Computed values

According to hybrid DFT (HSE06), a (0001) slab of Sr3MnN3 (strontium manganese nitride) in P6_3/m, hexagonal (slab thickness = 10.4 Å) (remark: doubtful) has a calculated band gap of 0.36 eV.
According to HISS, a (10-11) slab of Ti-Ag compound TiAg2 in P6/mmm, hexagonal (slab thickness = 6.7 Å) has a calculated band gap of 0.00 eV.
According to HSE12s, a (010) slab of Cu2ZnGeS2Se2 in Pmn2_1, orthorhombic (slab thickness = 13.2 Å) has a calculated band gap of 1.98 eV. In the lab, Cu2ZnGeS2Se2 (alloy, I-4) shows a band gap of 1.69 eV (film, external quantum efficiency edge).
According to hybrid DFT (HSE06), a (11-20) slab of calcium metagermanate (CaGeO3) in R-3, rhombohedral (slab thickness = 10.3 Å) has a calculated band gap of 4.81 eV.
At the hybrid DFT (HSE06) level, the Fe-Co-Ni compound Fe2CoNi5 in Cmmm, orthorhombic shows a calculated band gap of 0.00 eV.
According to hybrid DFT (HSE06), Cs2I3Br in Cm, monoclinic has a calculated band gap of 2.83 eV.
At the HSEsol+SOC level, a (110) slab of Zr-Au-Ag compound Zr2AuAg in P4/mmm, tetragonal (slab thickness = 4.3 Å) shows a calculated band gap of 0.00 eV.
At the DFT-PBEsol level, a (001) slab of Sc2Ti2CBi2 in I4/mmm, tetragonal (slab thickness = 7.4 Å) shows a calculated band gap of 0.00 eV.
At the DFT (r2SCAN) level, a (010) slab of CsNa2H2F in Immm, orthorhombic (slab thickness = 11.5 Å) shows a calculated band gap of 3.61 eV.
At the DFT-PBEsol level, a (001)-cut slab of hafnium monosilicide (HfSi) (ca. 8 Å thick, outermost hafnium exchanged for platinum) shows a calculated band gap of 0.00 eV.
At the DFT-PBEsol level, a (001) slab of Ir-Al compound IrAl2 in Cmcm, orthorhombic (slab thickness = 12.4 Å) shows a calculated band gap of 0.00 eV.
At the DFT (LDA) level, a (110) slab of Rb3TaSe2Po2 in Fmm2, orthorhombic (slab thickness = 17.0 Å) shows a calculated band gap of 1.45 eV.
At the hybrid DFT (HSE06) level, a (101) slab of Ta-Nb compound TaNb9 in P4/mmm, tetragonal (slab thickness = 6.4 Å) shows a calculated band gap of 0.00 eV.
According to HSEsol+SOC, a (100)-cut slab of Hf-In compound Hf5In2 (~13 Å slab cut parallel to the {211} planes of the cubic parent structure) has a calculated band gap of 0.00 eV.
According to HISS, the (100) surface of NbWMo4 in Cmm2 (4.7 Å film) has a calculated band gap of 0.00 eV.
According to hybrid DFT (HSE06), a (010) slab of Ca2AlBiO6 (calcium aluminum bismuth oxide) in P2_1/c, monoclinic (slab thickness = 5.6 Å) has a calculated band gap of 2.50 eV.
At the hybrid DFT (HSE06) level, ScBi2AlO6 (scandium bismuth aluminum oxide) in P2_1/c, monoclinic shows a calculated band gap of 3.69 eV.
At the hybrid DFT (HSE06) level, a sheet of LiCrBr4 in P2/m (3 layers) shows a calculated band gap of 2.34 eV.
According to r2SCAN+D3(BJ), the Nb-Rh-Al compound NbRh4Al5 in P4/mmm, tetragonal has a calculated band gap of 0.00 eV.
According to DFT (r2SCAN), a (010) slab of lithium ozonide (LiO3) in Imm2, orthorhombic (slab thickness = 7.5 Å) has a calculated band gap of 0.00 eV.
At the hybrid DFT (HSE06) level, Mg4HgSeTe4 in Imm2, orthorhombic shows a calculated band gap of 2.18 eV.
According to DFT-PBEsol, a (001) slab of IrSiTe in P2_1/c, monoclinic (slab thickness = 5.8 Å) has a calculated band gap of 0.00 eV.
At the TASK level, BiSBr in P21/m shows a calculated band gap of 2.57 eV. In the lab, BiSBr (Pnma) shows a band gap of 1.95 eV (experimental value quoted from Springer Materials).
At the hybrid DFT (HSE06) level, a (100) slab of Zr-Co-Ni compound Zr4CoNi in I422, tetragonal (slab thickness = 9.5 Å) shows a calculated band gap of 0.00 eV.
According to hybrid DFT (HSE06), a (10-10)-cut slab of Hf-Ni-Zn-In compound Hf2Ni4ZnIn (ca. 7 Å thick, outermost nickel exchanged for palladium) has a calculated band gap of 0.00 eV.
At the PBEsol+DMFT level, a (110) slab of Zr-Nb-Ru compound ZrNbRu2 in Fm-3m, cubic (slab thickness = 4.5 Å) shows a calculated band gap of 0.00 eV.
At the hybrid DFT (HSE06) level, a (100) slab of Fe-Pd-Ni compound Fe2Pd3Ni in C2/m, monoclinic (slab thickness = 3.9 Å) shows a calculated band gap of 0.00 eV.
At the r2SCAN+D3(BJ)-ATM level, a (001) slab of Ba5Bi2O2 (barium bismuth oxide) in C2/m, monoclinic (slab thickness = 15.5 Å) shows a calculated band gap of 1.10 eV.
At the HISS+SOC level, a (110) slab of GaAlSb2 (gallium aluminum antimonide) in I-42d, tetragonal (slab thickness = 17.4 Å) shows a calculated band gap of 1.19 eV.
According to r2SCAN+rVV10, the (11-20) surface of LaCrAs2 in R-3m (4.0 Å film) has a calculated band gap of 0.00 eV.
At the N12 level, a (010) slab of alpha-PbCl2-type manganese difluoride (slab thickness = 10.5 Å) (remark: not the ground state; doubtful: the cells may differ in a second way, such as a distortion that only some of them made, so their differences needn't come from the stated change) shows a calculated band gap of 1.56 eV. Experiment gives bulk MnF2 (rutile, P42/mnm) a band gap of 9.0 eV.
According to BEEF-vdW, a (110) slab of CdZnO2 (cadmium zinc oxide) in Cmc2_1, orthorhombic (slab thickness = 9.1 Å) (remark: doubtful: the cells may differ in a second way, such as a distortion that only some of them made, so their differences needn't come from the stated change) has a calculated band gap of 0.59 eV.